Hf2(CN2)N2 in P-3m1
functional: r2SCAN+rVV10
calculated electronic band gap: 2.81 eV

orthorhombic CsCu2Cl3 in Cmcm, #63
functional: r2SCAN meta-GGA
calculated electronic band gap: 2.31 eV
observed: CsCu2Cl3 (Cmcm): optical gap = 4.33 eV (film, 90 K, optical absorption)

monoclinic thallium tetrathiophosphate in C2/m, #12
functional: HSE06 hybrid DFT
calculated electronic band gap: 2.48 eV
observed: Tl3PS4 (Pnma): band gap = 2.0 eV (from S K emission and absorption edges, error 0.2 eV, X-ray emission and absorption)

orthorhombic CsAuS in Pmma, #51
functional: HSE06 hybrid DFT
calculated electronic band gap: 2.44 eV

monoclinic niobium tetrachloride in C2/m, #12
functional: HSE06 hybrid DFT
calculated electronic band gap: 2.05 eV

orthorhombic CsAuO2 in Cmcm, #63
functional: r2SCAN meta-GGA
calculated electronic band gap: 1.97 eV

RuBi4I2 in I4/m
functional: HSE06 hybrid DFT
calculated electronic band gap: 1.08 eV

Rb2PdH2 in I4/mmm
functional: HSE06 hybrid DFT
calculated electronic band gap: 1.72 eV

trigonal BaMgZr2Se6 in P-31m, #162
functional: HSE06 hybrid DFT
calculated electronic band gap: 1.77 eV

LaYS3 in Pnma
functional: r2SCANh
calculated electronic band gap: 1.72 eV
observed: LaYS3 (P21/m): band gap = 2.0 eV (at an unstated temperature)

trigonal NaTlF4 in P3, #143
functional: HSE06 hybrid DFT
calculated electronic band gap: 4.21 eV

triclinic Li3MgTaO5 in P-1, #2
functional: HSE06 hybrid DFT
calculated electronic band gap: 6.21 eV

orthorhombic magnesium hydroxyfluoride in Pnma, #62
functional: r2SCAN meta-GGA
calculated electronic band gap: 5.73 eV

hexagonal K5AuAs2 in P63/mmc, #194
functional: HSE06 hybrid DFT
calculated electronic band gap: 1.00 eV

SrAcAsTe in P4/nmm
functional: HSE06 hybrid DFT
calculated electronic band gap: 0.81 eV

rhombohedral calcium carbonate in R32, #155
functional: HSE06 hybrid DFT
calculated electronic band gap: 7.07 eV